InGaB2N4 (I-42m), biaxial ε_∥ = +1.6%, (110) plane; r²SCAN (remark: without LO-TO splitting); highest phonon wavenumber at q = 0 (without LO–TO splitting): 890 cm⁻¹
Sr2Ca2Mg2AsP3 (Cm); GGA-PBEsol (remark: without LO-TO splitting); highest phonon wavenumber at q = 0 (without LO–TO splitting): 345 cm⁻¹
A15 V3Pt, -0.75% [110] uniaxial strain; HSE (remark: without LO-TO splitting); highest phonon wavenumber at q = 0 (without LO–TO splitting): 282 cm⁻¹
AlLaRu2Ge2 (P4mm); GGA-PBEsol (remark: without LO-TO splitting); highest phonon wavenumber at q = 0 (without LO–TO splitting): 277 cm⁻¹
Mg3Zn2O5 (I4/mmm), [001]–[100] shear strain: +3.6%; GGA-PBEsol (remark: without LO-TO splitting); highest phonon wavenumber at q = 0 (without LO–TO splitting): 608 cm⁻¹
MgYCu4 (F-43m); HSE12s (remark: without LO-TO splitting); highest phonon wavenumber at q = 0 (without LO–TO splitting): 233 cm⁻¹
MgNiIn (I4mm); SevenNet-l3i5 (machine-learned potential) (remark: without LO-TO splitting); highest phonon wavenumber at q = 0 (without LO–TO splitting): 286 cm⁻¹
Ca2PtH4 (I4/mmm); GGA-PBEsol (remark: without LO-TO splitting); highest phonon wavenumber at q = 0 (without LO–TO splitting): 2004 cm⁻¹
delafossite ScCuO2 (R-3m), -1.6% [1-100] uniaxial strain; r2SCAN+D3(BJ)-ATM (remark: without LO-TO splitting); highest phonon wavenumber at q = 0 (without LO–TO splitting): 709 cm⁻¹
GeO2 (I4_1/amd); PET-OMat-S (machine-learned potential) (remark: without LO-TO splitting); highest phonon wavenumber at q = 0 (without LO–TO splitting): 770 cm⁻¹; vs measured: GeO2 (rutile-type, P42/mnm): highest zone-centre phonon 873 cm⁻¹ (300 K, micro-Raman spectroscopy)
Y4S4TeSe (C2/m); r²SCAN (remark: without LO-TO splitting); highest phonon wavenumber at q = 0 (without LO–TO splitting): 321 cm⁻¹
Ca2CuS3 (Immm); GGA-PBEsol (remark: without LO-TO splitting); highest phonon wavenumber at q = 0 (without LO–TO splitting): 386 cm⁻¹
Al4Te3SeAt4 (P1), at p = 2 GPa; rVV10 (remark: without LO-TO splitting); highest phonon wavenumber at q = 0 (without LO–TO splitting): 370 cm⁻¹
InBiTa2O8 (P-1), biaxial ε_∥ = -0.8%, (001) plane; MACE-MPA-0 (machine-learned potential) (remark: without LO-TO splitting); highest phonon wavenumber at q = 0 (without LO–TO splitting): 830 cm⁻¹
chalcopyrite BeGeN2; DFT-LDA (remark: without LO-TO splitting); highest phonon wavenumber at q = 0 (without LO–TO splitting): 781 cm⁻¹
PtNi2Ga3 (P4/mmm); HSE (remark: without LO-TO splitting); highest phonon wavenumber at q = 0 (without LO–TO splitting): 212 cm⁻¹
Be2CdS2Se (Cmc2_1); r²SCAN (remark: without LO-TO splitting); highest phonon wavenumber at q = 0 (without LO–TO splitting): 556 cm⁻¹
In4AsPSb2 (Cm), [010]–[100] shear strain: +3.6%; r²SCAN (remark: without LO-TO splitting); highest phonon wavenumber at q = 0 (without LO–TO splitting): 301 cm⁻¹
MnLi5 (Cmmm); r²SCAN (remark: not the ground state; without LO-TO splitting); highest phonon wavenumber at q = 0 (without LO–TO splitting): 369 cm⁻¹
In5SnSb3Te (P1), -2.4% [010] uniaxial strain; r²SCAN (remark: without LO-TO splitting); highest phonon wavenumber at q = 0 (without LO–TO splitting): 191 cm⁻¹
TaVN2 (Pmm2); GGA-PBEsol (remark: without LO-TO splitting); highest phonon wavenumber at q = 0 (without LO–TO splitting): 648 cm⁻¹
NaHf2N3 (P-3m1), biaxial ε_∥ = +0.5%, (0001) plane; r²SCAN (remark: without LO-TO splitting); highest phonon wavenumber at q = 0 (without LO–TO splitting): 646 cm⁻¹
Sr2ZnCdO2Se2 (Cm); GGA-PBEsol (remark: without LO-TO splitting); highest phonon wavenumber at q = 0 (without LO–TO splitting): 503 cm⁻¹
chalcopyrite CuAlS2; r²SCAN (remark: without LO-TO splitting); highest phonon wavenumber at q = 0 (without LO–TO splitting): 442 cm⁻¹; vs measured: highest zone-centre phonon 446 cm⁻¹ (single crystal, 300 K, Raman scattering)